| crystal | symmetry | system | functional | remark | result | lab value |
|---|---|---|---|---|---|---|
| VS3 | P21/m | - | r2SCAN+rVV10 | - | Λ at κ_cum/κ_L = 0.5 (r2SCAN phonon BTE, 300 K) 27.9 nm; four-phonon contribution to the total scattering rate of heat-carrying phonons at room temperature (BTE, r2SCAN) 14.9 %; isotope effect P = κ_pure/κ_nat − 1 on the lattice thermal conductivity at room temperature in vdW-corrected r2SCAN 0.5 % | - |
| Y-Mg-Ni compound Y12MgNi6 | Im-3, No. 204 | - | r²SCAN | - | hyperbolic window width ΔE 0.00 eV; C*_ab 3; lightness index L* 78; CIE a* -1; b* value -3; minimum plasma energy over polarizations 1.43 eV | - |
| copper nickel vanadium oxide CuNiV4O12 | P-1, No. 2 | temperature: 300 | Boltzmann equation in r2SCAN+U | without scattering by spins | orientation-averaged phonon thermal conductivity at room temperature from r²SCAN+U Boltzmann transport calculations 4.03 W/m·K; lattice thermal conductivity along the least conductive direction at room temperature (r2SCAN+U) 2.18 W/m·K; lattice thermal conductivity anisotropy κ_max/κ_min at room temperature (r2SCAN+U) 2.53 | - |
| dithallium tritelluride | Cc, No. 9 | - | r²SCAN | - | volume 36.6 Å³/atom | volume = 32.91 Å³/atom (diffraction) |
| Zr4SiC3 | P63/mmc, No. 194 | - | r²SCAN | - | volume 14.7 Å³/atom | - |
| titanium indium nitride Ti2InN | P63/mmc, No. 194 | - | r²SCAN | - | lowest principal resistivity ρ_min at room temperature (phonon scattering only) 32.80 micro-ohm cm | - |
| scandium magnesium oxide Sc2MgO | P63/mmc, No. 194 | - | r²SCAN | - | G 45 GPa; elastic modulus (E) 114 GPa | - |
| NaGaO2 | Pna21 | - | r²SCAN | - | volume 13.1 Å³/atom | volume = 13.12 Å³/atom (diffraction) |
| Y2Zr3Si4 | P41212 | - | r²SCAN | - | hyperbolic window width ΔE 0.00 eV; C*_ab 2; lightness index L* 73; CIE a* 0.00; b* value 2; minimum plasma energy over polarizations 1.51 eV | - |
| (011)-oriented BaTeS3 surface | Pnma, No. 62 | - | r2SCAN+rVV10 | - | surface formation energy 0.35 J/m2 | - |
| rubidium gold telluride RbAuTe2 | P4/mbm, No. 127 | - | r2SCAN+rVV10 | - | volume 35.0 Å³/atom | - |
| icosahedral boron arsenide (B6As) | - | (01-12) facet | r²SCAN | - | surface formation energy 2.36 J/m2 | - |
| AgSbTe | C2/m | - | r²SCAN | - | G 13 GPa; elastic modulus (E) 33 GPa | - |
| Zn5SeS4 | I-4 | - | HSE06 | - | calculated minimum direct band gap 3.15 eV; calculated band gap in the presence of spin-orbit coupling 3.10 eV | - |
| vanadium carbide V5C2 | C2/c, No. 15 | gap: HSE06 | r2SCAN, with independent particles | - | thickness needed to block 193 nm light to OD 3 40 nm; 193 nm refractive index (RI) of the film 1.88; thin-film extinction coefficient (k) at λ = 193 nm 2.62 | - |
| brüggenite (Ca(IO3)2·H2O) | - | - | r2SCAN0 | - | total (electronic + ionic) dielectric constant 7.9 | - |
| cesium copper oxide CsCu3O2 | P-3m1, No. 164 | - | r2SCAN+U | - | G 10 GPa; elastic modulus (E) 27 GPa | - |
| W-Mo compound W6Mo | R-3, No. 148 | (10-11) facet | r²SCAN | - | surface formation energy 3.77 J/m2 | - |
| Hf-Ti-Al compound HfTiAl | P63/mmc, No. 194 | (11-20) facet | PBEsol | - | WF 4.39 eV | - |
| Nb2BN | Cmcm, No. 63 | - | r²SCAN | - | K_0 299 GPa | - |
| lead metastannate | R-3, No. 148 | - | Boltzmann equation in r2SCAN+rVV10 | - | fractional contribution of intermode tunnelling to κ_ph at room temperature from the phonon Boltzmann equation in r2SCAN 2.29 %; lattice thermal conductivity anisotropy ratio κ_max/κ_min at room temperature (BTE, r2SCAN) 5.95; lattice thermal conductivity along the least conductive direction at room temperature (BTE, r2SCAN) 1.99 W/m·K; mean phonon Γ/ω at room temperature (r2SCAN BTE) 1.31 %; directionally averaged lattice thermal conductivity κ_L at room temperature from the r2SCAN phonon BTE 8.56 W/m·K | - |
| orthorhombic strontium plumbate | - | - | r²SCAN | - | electron DOS mass 0.60 m_0; hole DOS mass 2.97 m_0; smallest splitting between the lowest and next conduction bands near the conduction band minimum 1.96 eV; minimum directional electron effective mass 0.48 m_0; m*_e along the heaviest axis 0.77 m_0; absolute CBM offset between spin channels 0.00 eV | - |
| InAl(BO3)2 | R-3, No. 148 | - | HSEsol | - | volume 8.9 Å³/atom | - |
| Sc-Co compound Sc2Co | I4/mcm, No. 140 | - | r2SCAN+rVV10 | - | formation energy per atom -0.12 eV per atom | formation enthalpy = -80.2 kJ/mol (give or take 0.02, by direct synthesis calorimetry) |
| holmium bismuth oxide HoBiO3 | R3c, No. 161 | - | r²SCAN | - | volume 15.7 Å³/atom | - |
| Ca2BiO2(AsO4) | Cmc21, No. 36 | temperature: 300, mass of: Bi, mass: 40.0 | Boltzmann equation in r2SCAN+rVV10, with Bi's mass set to 40 | - | κ_l,avg (300 K, BTE, r2SCAN, mass of one element modified) 2.42 W/m·K; maximum directional κ_L at room temperature from the r2SCAN phonon Boltzmann transport equation with one element's mass modified 3.45 W/m·K; lattice thermal conductivity along the least conductive direction at room temperature (BTE, r2SCAN, one element's atomic mass modified) 1.52 W/m·K; ratio of maximum to minimum directional lattice thermal conductivity at room temperature from the Boltzmann transport equation with r2SCAN and an altered atomic mass for one element 2.27; direction-averaged κ_L at room temperature without isotope scattering (r2SCAN phonon BTE, modified atomic mass for one element) 2.43 W/m·K; r²SCAN BTE mode-averaged phonon linewidth normalized by frequency at room temperature with mass substitution on one element 2.74 % | - |
| copper magnesium tin telluride Cu2MgSnTe4 | I-42m, No. 121 | - | r2SCAN+rVV10 | - | formation energy per atom -0.36 eV per atom | - |
| niobium indium carbide Nb8InC4 | C2/m, No. 12 | - | r²SCAN | - | bulk resistivity at room temperature 67.8 micro-ohm cm | - |
| potassium indium telluride KInTe2 | I4/mcm, No. 140 | - | r2SCAN+rVV10 | - | G 14 GPa; elastic modulus (E) 34.5 GPa | - |
| sodium gold antimonide NaAuSb | F-43m, No. 216 | - | the bands' velocities (r2SCAN, with PBEsol's spin-orbit correction) | - | ħω_p (r2SCAN, incl. any SOC correction) 5.14 eV | - |
| Fe3Rh | P4/mmm | (110) surface | r²SCAN | - | surface formation energy 2.57 J/m2 | - |
| zinc blende beryllium polonide | F-43m, No. 216 | - | r²SCAN | - | clamped-ion dielectric permittivity ε(∞) 8.38; min. optical phonon freq. (Γ point) 424 cm-1; highest phonon frequency at Γ with the non-analytical term correction 458 cm-1 | - |